Calculated properties

LDA run on tetragonal LaCuOS (lanthanum copper oxysulfide) (space group P4/nmm, tetragonal) finished: calculated band gap = 1.50 eV [measured: band gap 3.1 eV (298 K)]
HSE06+D3(BJ) run on orthorhombic F (fluorine) (space group Fmmm, orthorhombic), at a pressure of 2 GPa finished: calculated band gap = 5.93 eV
HSEsol run on TaTi2SiC4 (space group P3m1), -0.8% uniaxial strain along [0001] finished: calculated band gap = 0.00 eV
HSE06 run on orthorhombic RhMn2B2 (space group Cmmm, orthorhombic), [010]–[001] shear strain: +1.5% finished: calculated band gap = 0.00 eV
r²SCAN+D4 run on HgO (space group P3221), +2.4% uniaxial strain along [0001], other dimensions held finished: calculated band gap = 1.73 eV [measured: unstrained HgO (Pnma): band gap 2.19 eV (powder, photoconductivity)]
HSE06 run on rhombohedral potassium niobium oxide (space group R3m, rhombohedral) finished: calculated band gap = 3.67 eV
LDA run on tetragonal Ge5C (space group I-4m2, tetragonal) finished: calculated band gap = 0.00 eV
HSE06+D3(BJ) run on LaTeCl (space group Pmmn) finished: calculated band gap = 2.59 eV
HSEsol+SOC run on monoclinic ZnGePAs (space group Cc, monoclinic) finished: calculated band gap = 1.57 eV
HSE06 run on tetragonal GaRu2Ca2Si (space group P4mm, tetragonal) finished: calculated band gap = 0.00 eV
PBEsol run on monoclinic GaAlCu4S6 (space group Cm, monoclinic), under biaxial strain of +2.4% in the (001) plane, other dimensions fixed finished: calculated band gap = 0.00 eV
rVV10 run on monoclinic ordered TiS0.5Se1.5 (space group Pm, monoclinic), ε_[100] = -1.5%, uniaxial finished: calculated band gap = 0.00 eV
MN12-SX run on tetragonal Cu2Zr2GeSiAs2 (space group P-4m2, tetragonal) finished: calculated band gap = 0.00 eV
HSE06 run on WNbS2TeSe (space group Pm) finished: calculated band gap = 0.00 eV
PBEsol+DMFT run on tetragonal GaCoSr (space group P4/nmm, tetragonal) finished: calculated band gap = 0.00 eV
DD-RSH-CAM run on Rb2MgSiS4 (space group I-42m) finished: calculated band gap = 5.70 eV
LDA run on anatase-type zirconium oxide (space group I41/amd, tetragonal), under biaxial strain of +2.4% in the (110) plane, other dimensions fixed finished: calculated band gap = 3.73 eV [measured: ZrO2 (phase not stated): band gap 5.8 eV (gate oxide)]
LDA run on hexagonal ZnNaAs (space group P-6m2, hexagonal) (remark: doubtful: the gap is so narrow that the bands may be crossed or inverted) finished: calculated band gap = 0.14 eV
HSE06 run on rhombohedral ZnCdCa2Se4 (space group R3m, rhombohedral) finished: calculated band gap = 2.11 eV
r²SCAN+rVV10 run on orthorhombic AlCuIrHf (space group Imm2, orthorhombic) finished: calculated band gap = 0.00 eV
r²SCAN0 run on trigonal IrTeI (space group P3m1, trigonal) finished: calculated band gap = 2.11 eV
r²SCAN run on monoclinic NiCu2Ir2 (space group C2/m, monoclinic) finished: calculated band gap = 0.00 eV
HSE06 run on HfWSe2Te2 (space group P3m1) finished: calculated band gap = 0.00 eV
HSE06+D3(BJ) run on trigonal ThK2Br6 (space group P-31m, trigonal), +2% [11-20] uniaxial strain, lateral dimensions fixed (remark: doubtful: the k-points may have missed a band edge, or a crossing of bands) finished: calculated band gap = 5.56 eV